## delta-gallium(II) selenide (P63mc, hexagonal)
PBE0 results
calculated E_g (direct): 2.507 eV
experimental value: GaSe (P63mc): band gap 2.3 eV (film, 3 layers, 77 K, scanning tunnelling spectroscopy)

## magnesium titanium telluride MgTiTe2 (P63/mmc, hexagonal)
PBEsol results
remark: doubtful: the gap is so narrow that the bands may be crossed or inverted
calculated E_g (direct): 0.244 eV

## indium titanium oxide In2Ti2O7 (C2/m, monoclinic), under biaxial strain of +1% in the (001) plane
B1WC results
calculated E_g (direct): 4.583 eV

## ordered ZrS1.5Se0.5 (C2/m, monoclinic)
GFN1-xTB (tight binding) results
calculated E_g (direct): 0.579 eV